Within LDA, the (100) surface plane of CoFe2Ni in Imm2 (film thickness 4.9 Å) is found to have a work function φ of 4.22 eV.

The (100) surface plane of D023-Ga3Zr in I4/mmm (film thickness 10.0 Å) was studied in PBE, where its work function φ equals 4.00 eV.

Within AM05, a (111) film of Co (about 8 Å thick, with Fe for the outermost Co) is found to have a work function φ of 4.95 eV.

Within PBEsol, a 2D sheet of Hf4S3SeTe4 (remark: doubtful) is found to have a work function φ of 4.81 eV.

Within PBE, the (110) surface plane of CHf2N in P4/mmm (film thickness 4.6 Å) is found to have a work function φ of 2.43 eV.

The (001) surface plane of Al6Ni5Pd in C2/m (film thickness 18.4 Å) was studied in LDA, where its work function φ equals 4.92 eV.

The (110) surface plane of Cu3NiRu in I4mm (film thickness 7.1 Å) was studied in PBEsol, where its work function φ equals 4.85 eV.

The (100) surface of IrCuAl4 in I422 (12.1 Å film) was studied in PBE, where its work function φ equals 4.25 eV.

Within r2SCAN, the (11-20) surface plane of LaY in P3m1 (film thickness 7.4 Å) is found to have a work function φ of 2.79 eV.

Within PBEsol, a (001)-oriented film of Ge2Ti (around 11 angstroms thick, outermost titanium swapped out for molybdenum) is found to have a work function φ of 4.56 eV.

Within PBE, S substituting for Cl (S_Cl) in a sheet of ClY (x_S = 5.56%) (remark: doubtful) is found to have a work function φ of 4.56 eV.

The (100) surface plane of NiSi2Zr in Pmn21 (film thickness 3.8 Å) was studied in LDA, where its work function φ equals 4.63 eV.

Within BLYP, the (110) surface of ThSi2-type BaGe2 in I41/amd (5.0 Å film) is found to have a work function φ of 1.98 eV.

Within LDA, a (110)-oriented film of BiGa (around 9 angstroms thick, outermost bismuth swapped out for phosphorus) is found to have a work function φ of 4.98 eV.

Within PBE, the (010) surface plane of GeRh2Si in Pmc21 (film thickness 19.3 Å) is found to have a work function φ of 4.29 eV.

The (110) surface of L10 NiPt in P4/mmm (7.6 Å film) was studied in PBEsol, where its work function φ equals 5.40 eV.

The (001) surface of MnP-type IrSi in Pnma (9.5 Å film) was studied in PBE, where its work function φ equals 4.75 eV. Experiment gives IrSi (Pnma) a work function of 5.08 eV (photoemission in UHV).

Within WC, the (010) surface plane of GePt2Si in Pmc21 (film thickness 18.1 Å) is found to have a work function φ of 4.68 eV.

Within LDA, the (110) surface of MgCuSn in F-43m (8.7 Å film) is found to have a work function φ of 4.52 eV.

The (11-20) surface plane of CoPtSi4 in R-3m (film thickness 3.9 Å) was studied in r2SCAN+rVV10, where its work function φ equals 4.80 eV.

Within PBE, a 2D sheet of IrTaTe4 in Pmn21 (1L) (remark: doubtful) is found to have a work function φ of 4.17 eV.

The (110) surface plane of MoN2W in Pmm2 (film thickness 5.0 Å) was studied in r2SCAN, where its work function φ equals 3.75 eV.

Within MS2, the (100) surface plane of AgCuPdSn in Pmn21 (film thickness 4.5 Å) is found to have a work function φ of 4.48 eV.

The (110) surface plane of Fe2PdPt in Pmmm (film thickness 6.5 Å) was studied in PBEsol, where its work function φ equals 5.01 eV.

A (110)-oriented film of Nb (around 9 angstroms thick, outermost niobium swapped out for tantalum) was studied in PBE, where its work function φ equals 4.74 eV.

Within PBE, the (001) surface plane of GeSiTi in C2/c (film thickness 6.5 Å) is found to have a work function φ of 3.94 eV.

The (010) surface plane of PdPtSi in C2/m (film thickness 3.9 Å) was studied in PBE, where its work function φ equals 5.15 eV.

The (11-20) surface plane of CGeSi2 in P3m1 (film thickness 3.4 Å) was studied in PBE, where its work function φ equals 4.48 eV.

Within PBEsol, the (10-10) surface plane of C14 Mg2Y in P63/mmc (film thickness 5.2 Å) is found to have a work function φ of 3.38 eV.

Within PBEsol, the (001) surface of rock-salt NbC in Fm-3m (11.2 Å film) is found to have a work function φ of 3.77 eV. In the lab, NbC (Fm-3m) shows a work function of 3.8 eV.

Within PBE, the (010) surface plane of Ge2NiPd in P21/m (film thickness 3.6 Å) is found to have a work function φ of 4.60 eV.

The (001) surface plane of bct In (film thickness 9.1 Å) was studied in optB88-vdW, where its work function φ equals 3.77 eV. Experimentally, In (tetragonal, I4/mmm) has a work function of 4.12 eV.